FeSi-type ruthenium monosilicide; rVV10; calculated direct gap Eg,dir: 0.319 eV; vs experimental value: band gap = 0.31 eV (activated resistivity)
InGa2AlAs4 in Pmm2; HSE; calculated direct gap Eg,dir: 1.294 eV
O8 Pb1 Zr3 in #215; HSE; calculated direct gap Eg,dir: 3.914 eV
Ca2 O8 Sn3 in #12, uniaxially strained by -1% along [010]; DD-r2SCANH; calculated direct gap Eg,dir: 6.128 eV
Se5 Sn3 Te1 in #146; LDA (VWN); calculated direct gap Eg,dir: 0.420 eV
cubic aluminum arsenide; HSE; calculated direct gap Eg,dir: 2.887 eV; vs experimental value: smallest direct gap = 3.02 eV
Cl1 S2 Sc1 Sr1 in #12; evGW0@r2SCAN; calculated direct gap Eg,dir: 4.588 eV
Mg4 S1 Se1 Te2 in #160; LDA; calculated direct gap Eg,dir: 1.398 eV
Br3 Cl1 Ge1 K2 in #71, with the lattice vectors of Rb₂GeClBr₃; HSE; calculated direct gap Eg,dir: 1.865 eV
Al3 As3 Ga1 P1 in #160; HSE; calculated direct gap Eg,dir: 2.044 eV
sodium gallate in #160; r²SCAN; calculated direct gap Eg,dir: 3.982 eV
Al2 Ga1 N3 in #71, uniaxially strained by -1.6% along [010]; MN12-SX; calculated direct gap Eg,dir: 4.590 eV; vs experimental value: Al2 Ga1 N3 (alloy, P63mc): band gap = 4.87 eV (film, optical transmittance and reflectance)